Calculated properties

compound	space group	functional	average volume per atom [A^3/atom]	measured
CsCu2Sc3Te6	C2/m, monoclinic	r²SCAN+rVV10	29.0	-
Fe3Al2Ge3	P-1	DFT-LDA	12.6	-
rhombohedral perovskite BiAlO3	-	HSE	11.1	-
SbSeI (antimony selenoiodide)	Pnma, orthorhombic	optB86b-vdW	33.6	volume = 31.15 Å³/atom (diffraction)
WOsGe	F-43m, cubic	r²SCAN	17.2	-
Na2Li5Cu2Cl11	P-1	r²SCAN	20.7	-
Sc2Ta2Os2Pt	I4/mmm, tetragonal	r²SCAN	16.8	-
Cs7GdO5	F-43m	GGA-PBE	42.3	-
PdF3 (palladium trifluoride)	R-3, rhombohedral	GGA-PBE	14.0	PdF3 (R-3c): volume = 12.78 Å³/atom (diffraction)
NaGdO2	I41/amd	GGA-PBE	14.5	volume = 14.28 Å³/atom (diffraction)
Li3Fe5O8	P1, triclinic	r²SCAN	11.0	-
PbS (lead sulfide)	Pm, monoclinic	GGA-PBE	47.8	PbS (Fm-3m): volume = 25.86 Å³/atom (120 K, diffraction)
CuFe3S5	P1, triclinic	r²SCAN	19.8	-
NaRh2As2	I4/mmm	r²SCAN	19.2	-
CsLaS2	R-3m	HSE	32.7	-
ThRu2Si2	I4/mmm, tetragonal	GGA-PBE	17.4	-